Computed values

Within PBEsol, orthorhombic Si4 Ti1 W1 (space group F222, no. 22) is found to have a unit-cell edge length a of 4.649 Å, a b-axis length of 8.195 Å, a cell length c of 8.528 Å, a D_calc of 7.033 g/cm^3, an average nearest-neighbor distance of 2.503 Å and a minimum atomic pair distance r_min of 2.481 Å.
Within PBEsol, orthorhombic O6 Re1 W1 (space group Pmma, no. 51) is found to have a unit-cell edge length a of 5.334 Å, a b-axis length of 3.771 Å and a cell length c of 10.67 Å.
Within r²SCAN, hexagonal Cs1 Ta1 Te3 (space group P6₃/mmc, no. 194) is found to have a unit-cell edge length a of 8.242 Å and a cell length c of 6.365 Å.
When Hg3 Li1 (P63/mmc) is measured, a = 6.24, c = 4.79 Å (Ni3Sn type). hexagonal Hg3 Li1 (space group P6₃/mmc, no. 194) was studied in PBE, where its unit-cell edge length a equals 6.589 Å, its cell length c equals 4.795 Å, its D_calc equals 11.21 g/cm^3, its average nearest-neighbor distance equals 3.021 Å and its minimum atomic pair distance r_min equals 3.021 Å.
monoclinic Nb1 S8 W3 (space group Cm, no. 8) was studied in PBE+D3(BJ), where its unit-cell edge length a equals 11.97 Å, its b-axis length equals 3.198 Å, its cell length c equals 11.09 Å, its D_calc equals 7.128 g/cm^3, its average nearest-neighbor distance equals 2.409 Å and its cell angle beta (conventional cell) equals 98.87 degrees.
A Ga_Si center (site 5 of 6) in rhombohedral C7 Si6 Sn1 (space group R3m, no. 160) (doped with 5.56% gallium) was studied in r²SCAN, where its unit-cell edge length a equals 3.152 Å, its cell length c equals 54.56 Å, its mean distance between the dopant and its 4 nearest neighbours equals 2.029 Å and its lattice volume change on a per-atom basis equals 0.685 %.
Measurements on Cu2 Li3 O4 (C2/m) find a = 9.946, b = 2.778, c = 7.26 Å (powder, diffraction, on the paper's own axes). monoclinic Cu2 Li3 O4 (space group C2/m, no. 12) was studied in PBEsol, where its unit-cell edge length a equals 9.913 Å, its b-axis length equals 2.764 Å and its cell length c equals 7.164 Å.
Within LDA, a Ta_Mo center (site 4 of 4) in orthorhombic Ir1 Mo4 Pt3 (space group Pmm2, no. 25) (doped with 6.25% tantalum) is found to have a unit-cell edge length a of 2.720 Å, a b-axis length of 4.432 Å, a cell length c of 9.741 Å, a mean distance between the dopant and its 12 nearest neighbours of 2.759 Å and a lattice volume change on a per-atom basis of 0.456 %.
Within r²SCAN, Sn substituting for Al (site 2 of 6) in Ru4IrCu3Al6 (space group Amm2) (8.33% Sn) is found to have a unit-cell edge length a of 3.023 Å, a b-axis length of 4.143 Å, a cell length c of 30.01 Å, a mean distance between the dopant and its 8 nearest neighbours of 2.582 Å and a lattice volume change on a per-atom basis of 2.257 %.
monoclinic Ge4 Ni7 Pd1 Si4 (space group Pm, no. 6) was studied in r²SCAN, where its unit-cell edge length a equals 5.309 Å, its b-axis length equals 6.781 Å and its cell length c equals 5.770 Å.
orthorhombic As1 In3 P1 Sb1 (space group Imm2, no. 44) was studied in LDA, where its unit-cell edge length a equals 4.307 Å, its b-axis length equals 4.308 Å, its cell length c equals 18.21 Å, its D_calc equals 5.622 g/cm^3, its average nearest-neighbor distance equals 2.607 Å and its minimum atomic pair distance r_min equals 2.558 Å.
Te substituting for S (site 4 of 6) in TaWMoS6 (space group P3m1) (1 in 24) was studied in r²SCAN+D3(BJ), where its unit-cell edge length a equals 3.235 Å, its cell length c equals 18.57 Å, its mean distance between the dopant and its 3 nearest neighbours equals 2.705 Å and its lattice volume change on a per-atom basis equals 2.145 %.
Within PBE+D3(BJ), a P_S center (site 3 of 5) in monoclinic Mo2 S5 Ta2 Te3 (space group Cm, no. 8) (site fraction 1/10) is found to have a unit-cell edge length a of 26.10 Å, a b-axis length of 3.304 Å, a cell length c of 5.791 Å, a mean distance between the dopant and its 3 nearest neighbours of 2.451 Å and a lattice volume change on a per-atom basis of -0.964 %.
Sb substituting for Ge in CaGeN2 (space group I-42d) (1 in 8) was studied in PBEsol, where its unit-cell edge length a equals 5.435 Å, its cell length c equals 7.303 Å, its mean distance between the dopant and its 4 nearest neighbours equals 2.121 Å and its lattice volume change on a per-atom basis equals 3.639 %.
Within r²SCAN, zinc-blende Si₀.₅Ge₀.₅ is found to have a unit-cell edge length a of 5.544 Å.
tetragonal Al4 Ni3 Pt1 (space group P4/mmm, no. 123) was studied in r²SCAN, where its unit-cell edge length a equals 2.881 Å and its cell length c equals 11.94 Å.
Within r²SCAN, tetragonal Ge1 Ni2 O4 (space group I4₁/amd, no. 141) is found to have a unit-cell edge length a of 5.817 Å and a cell length c of 8.226 Å.
A Cl_Se center (site 8 of 9) in trigonal ordered SnS₀.₂Se₁.₈ (space group P3m1, no. 156) (site fraction 1/27) was studied in PBE+D3(BJ), where its unit-cell edge length a equals 3.826 Å, its cell length c equals 30.00 Å, its mean distance between the dopant and its 3 nearest neighbours equals 2.814 Å and its lattice volume change on a per-atom basis equals 0.362 %.
Experiment gives TiB (Pnma) a = 6.14, c = 4.57 Å (polycrystal, Debye-Scherrer X-ray powder diffraction, on the paper's own axes). Within r²SCAN, B27-TiB is found to have a unit-cell edge length a of 6.102 Å, a b-axis length of 3.048 Å and a cell length c of 4.557 Å.
Within PBEsol, an In_Zn center in orthorhombic ordered Mg₀.₇₅Zn₀.₂₅O (space group Pmm2, no. 25) ((010) biaxial strain ε = +0.75% ({0001} in hexagonal indices), substitution fraction 1/4) is found to have a unit-cell edge length a of 3.518 Å, a b-axis length of 4.292 Å, a cell length c of 6.070 Å, a mean distance between the dopant and its 5 nearest neighbours of 2.147 Å and a lattice volume change on a per-atom basis of 2.005 %.
Within r²SCAN, rhombohedral C2 Ge3 Si3 Sn2 (space group R3m, no. 160) is found to have a unit-cell edge length a of 3.760 Å, a cell length c of 47.07 Å, a D_calc of 4.873 g/cm^3, an average nearest-neighbor distance of 2.207 Å and a minimum atomic pair distance r_min of 1.897 Å.
Within PBE+D3(BJ), monoclinic Ge5 P6 Si1 (space group Cm, no. 8) is found to have a unit-cell edge length a of 14.47 Å, a b-axis length of 3.657 Å, a cell length c of 8.980 Å, a D_calc of 4.072 g/cm^3, an average nearest-neighbor distance of 2.344 Å and a cell angle beta (conventional cell) of 97.88 degrees.
Within PBE, a Si_Ga center (site 2 of 2) in trigonal As3 Ga2 In1 (space group P3m1, no. 156) (site fraction 1/8) is found to have a unit-cell edge length a of 4.186 Å, a cell length c of 10.21 Å, a mean distance between the dopant and its 4 nearest neighbours of 2.463 Å and a lattice volume change on a per-atom basis of 0.332 %.
CsKSiF6 (space group F-43m) was studied in PBEsol, where its unit-cell edge length a equals 8.557 Å, its D_calc equals 3.329 g/cm^3, its average nearest-neighbor distance equals 2.008 Å and its minimum atomic pair distance r_min equals 1.709 Å.